DFT results

formula	symmetry	method	r²SCAN bandgap including SOC [eV]	observed
monoclinic CsGeO$_2$RbSe	C2/m	r2SCAN+SOC	3.18	-
triclinic C$_{17}$H$_{16}$O$_5$	P$\bar{1}$	r2SCAN+SOC	1.95	-
monoclinic Cl$_6$K$_2$MgSr	P2$_1$/c	r2SCAN+SOC	6.22	-
tetragonal Cl$_4$F$_2$PtRb$_2$	I4/mmm	r2SCAN+SOC	1.95	-
RbAgHfTe3	P21/m	r2SCAN+SOC	0.30	-
Ca2In2O5	Ima2	r2SCAN+SOC	1.52	-
monoclinic C$_8$H$_{10}$O$_8$P$_2$U	P2$_1$/c	r2SCAN+SOC	1.58	-
monoclinic K$_2$O$_{17}$Ti$_8$	C2/m	r2SCAN+SOC	3.32	-
BaSrHfZrO6	P21	r2SCAN+SOC	4.17	-
orthorhombic Ir$_2$S$_3$	Pbcn	r2SCAN+SOC	1.04	-
monoclinic Ba$_2$In$_2$MgP$_4$	C2/m	r2SCAN+SOC	0.72	-
YbAl2S4	Cccm	r2SCAN+SOC	0.57	-
C12H44Cl6N6O4	P-1	r2SCAN+SOC	5.86	-
monoclinic F$_6$HgSiTl$_2$	C2/m	r2SCAN+SOC	2.89	-
orthorhombic AlB$_{14}$Li	Imma	r2SCAN+SOC	1.44	band gap 1.82 eV (orthorhombic, single crystal, 300 K, indirect, optical absorption)
triclinic K$_2$O$_2$Pb	P$\bar{1}$	r2SCAN+SOC	2.19	-
Ca2NiTiO6	R-3	r2SCAN+SOC	1.08	-
monoclinic Ba$_6$Cl$_3$P$_2$Rh	C2/m	r2SCAN+SOC	1.80	-
monoclinic Cl$_5$Pa	C2/c	r2SCAN+SOC	2.40	-
rhombohedral NaSbSeTe	R3m	r2SCAN+SOC	0.93	-
triclinic C$_{12}$H$_{10}$ClNO$_2$Ru	P$\bar{1}$	r2SCAN+SOC	2.47	-
monoclinic C$_{13}$H$_9$N$_3$O$_5$	P2$_1$	r2SCAN+SOC	2.19	-
monoclinic In$_2$Se$_3$	C2/m	r2SCAN+SOC	0.66	In2Se3 (alpha (3R), rhombohedral layered, R3m): band gap 1.25 eV (300 K, scanning tunnelling spectroscopy)
triclinic Bi$_2$F$_{12}$Hg	P$\bar{1}$	r2SCAN+SOC	2.18	-
monoclinic Ag$_2$F$_8$SiSr	P2/m	r2SCAN+SOC	2.50	-
triclinic C$_{42}$H$_{18}$F$_8$O$_4$	P$\bar{1}$	r2SCAN+SOC	1.11	-
Sr6TeSe2S3	C2/m	r2SCAN+SOC	2.18	-
monoclinic F$_3$GeTl	P2$_1$/m	r2SCAN+SOC	3.38	-
trigonal CsI$_6$MgY	P312	r2SCAN+SOC	3.32	-
BaBe2As2	I4/mmm	r2SCAN+SOC	0.29	-
orthorhombic Br$_3$CuLi$_2$	Imm2	r2SCAN+SOC	2.49	-
monoclinic AlBa$_2$O$_5$Sc	Cm	r2SCAN+SOC	2.37	-